crystal & space group & case & functional & remark & result & lab value \\
\hline
Ni2SnTe2 & - & nanosheet, bilayer, 0° twist, Te atop Te & TM & - & density of states within about 0.2 eV of the Fermi level 0.618 states/eV per atom & - \\
LaBrClI & Pm, #6 & (1+1) SL & revTPSS & doubtful: it includes the strain energy of another functional's geometry & energy of formation -2.12 eV/atom & - \\
AgLaPdPtAl2 & P2/c, #13 & (2+2) SL & optB88-vdW & - & density of states within about 0.4 eV of the Fermi level 0.528 states/eV per atom & - \\
CoNiPdInSb & Pmc2_1, #26 & (2+2) SL & GAM & doubtful: it includes the strain energy of another functional's geometry & energy of formation -0.08 eV/atom & - \\
NbMoS4 & R-3m, #166 & (1+1) SL & r2SCAN+D3(BJ) & - & energy of formation -0.98 eV/atom & - \\
ZrScCu4Ag6 & Pmm2, #25 & (1+1) SL & MACE-MPA-0 (machine-learned potential) & - & bulk modulus 105 GPa & - \\
NbSiAs & P4/nmm, #129 & - & PBEsol & - & volume 15.8 Å³/atom & volume = 16.04 Å³/atom (diffraction) \\
Mg2Co2Ga3 & C2/m & - & MS-PBEl & - & density of states within about 0.4 eV of the Fermi level 0.572 states/eV per atom & - \\